First-principles data

With r2SCAN, we obtain for the Ca-Pd-Zn-Ga compound CaPdZnGa2 (I-4m2) a volume of 18.8 Å³ per atom.
With PBEsol, we obtain for the Eu-Pt compound Eu4Pt (P2/m) a formation energy of -0.43 eV per atom.
Calculations on NaAgTl2S2Se2 (C2) with TASK yield a hole mass (harmonic mean over directions) of 0.500 m_e.
Calculations on FeCoNi2 (P4/mmm) (+1% biaxial strain in the (001) plane) with SCAN yield a magnetic moment of 1.49 μB per atom.
Calculations on zinc blende CoN (-4.5% axial strain in the [110] direction) with TM yield a density of states within about 0.2 eV of the Fermi level of 0.729 states/eV per atom, a mean Fermi velocity of 4.750 10⁵ m/s, an energy relative to the unstrained cell of 8.122 meV/atom and a uniaxial stress, positive in tension of -6.135 GPa.
With PBEsol, we obtain for SrBiBS4 (C2/m) (biaxially strained by +1.2% in the (100) plane) a lowest optical phonon at the zone centre (negative if imaginary) of -30.58 cm⁻¹, a mean electronic relative permittivity of 7.676 and a long-wavelength refractive index (mean over directions) of 2.771.
Calculations on the Hf-W-Al compound Hf2WAl3 (R-3m) with PBEsol yield a volume of 17.2 Å³ per atom.
With PBEsol, we obtain for Nb2Zr4B3C (C2) a formation energy of -0.44 eV per atom.
Calculations on the Sc-Pt compound Sc3Pt2 (P-3m1) with MS-B86bl yield a density of states within about 0.2 eV of the Fermi level of 0.516 states/eV per atom.
Calculations on CdGaSbSe (R3m) with HSE06 yield a calculated band gap of 0.90 eV.
With r2SCAN, we obtain for Ba2PdPtH8 (barium palladium platinum hydride) (C2/m) a mean distance from Ba to its 12 nearest neighbours of 2.864 Å.
Calculations on Mg2ZnO3 (P21/m) with r2SCAN yield a formation energy of -2.55 eV per atom.
Calculations on Ti3Ru2PtFe3Al3 (Imm2) with r2SCAN yield a formation energy of -0.64 eV per atom.
Calculations on InAl6P7 (indium aluminum phosphide) (R3m) with PET-OMat-S+D3(BJ) (machine-learned potential) yield a lowest optical phonon at the zone centre (negative if imaginary) of 42.24 cm⁻¹.
Calculations on Cu2CdSnS2Te2 (Fmm2) (under 1 GPa) with PET-OMat-S (machine-learned potential) yield a lowest optical phonon at the zone centre (negative if imaginary) of 42.55 cm⁻¹.
Calculations on Ir2Cu2Pd (R-3m) with HSE03 yield a calculated band gap of 0.00 eV.
Calculations on the La-Au-Zn-Al compound LaAu2ZnAl (I-4m2) with r2SCAN+SOC yield a density of states within about 0.2 eV of the Fermi level of 0.613 states/eV per atom.
With HSE06, we obtain for CdZnSeTe (I2_12_12_1) a volume of 28.9 Å³ per atom.
With optB88-vdW, we obtain for MgPb2I6 (magnesium lead iodide) (C2/m) (-1.5% axial strain in the [010] direction) a volume of 41.0 Å³ per atom.
Calculations on Hg2Zn2Se3Te (Cm) with r2SCAN yield a volume of 27.4 Å³ per atom.
With BEEF-vdW, we obtain for TlBiTe2 (thallium bismuth telluride) (R3m) a lowest optical phonon at the zone centre (negative if imaginary) of 33.23 cm⁻¹.
With GLLB-SC, we obtain for BeZn2S3 (P3m1) an electron effective mass of 0.24 electron masses.
Calculations on SrOsRuO6 (strontium osmium ruthenium oxide) (P312) with HISS yield an energy of mixing from SrRu2O6 and SrOs2O6 in the P-31m structure of -79.67 meV/atom.
With optPBE-vdW, we obtain for SrRh2B2N (I4/mmm) (under 2.5 GPa) a density of states within about 0.2 eV of the Fermi level of 0.253 states/eV per atom.
With r2SCAN, we obtain for Pb4CdS5 (lead cadmium sulfide) (I4/m) a formation energy of -0.69 eV per atom.
With HSE06, we obtain for Sn3Si5 (tin silicide) (I-42m) a bulk modulus of 72 GPa.
With HSE06, we obtain for V2O5 (vanadium oxide) (P-1) (under 12 GPa) (remark: doubtful: the cell isn't fully relaxed) a volume of 11.1 Å³ per atom. As measured, V2O5 (Pmmn) at ambient pressure has a volume of 12.65 Å³/atom (diffraction).
Calculations on InCrO2 (indium chromium oxide) (R-3m) (biaxially strained by +1% in the (11-20) plane) with r2SCAN yield a volume of 12.8 Å³ per atom.
Calculations on Mg5S4Te (I-4m2) with HISS yield a calculated band gap of 2.89 eV.
Calculations on NaAuSnSe2 (P2/c) with r2SCAN yield a density of 6.001 g/cm³, a mean distance to the nearest neighbour of 2.615 Å, a lattice constant a of 7.301 Å, a lattice constant b of 4.969 Å, a lattice constant c of 7.725 Å and a β of the conventional cell of 101.2 °.
Calculations on the Sc-Zn-In compound ScZnIn2 (P4/mmm) with PET-OMat-S (machine-learned potential) yield a volume of 20.8 Å³ per atom.
With HISS+SOC, we obtain for Pb2SeTe (R-3m) (biaxially strained by +1.5% in the (0001) plane) (remark: doubtful: the gap is so narrow that the bands may be crossed or inverted) a calculated smallest direct gap of 0.254 eV. As measured, unstrained PbSe0.5Te0.5 (alloy, Fm-3m) has a band gap of 0.3 eV (300 K, optical gap).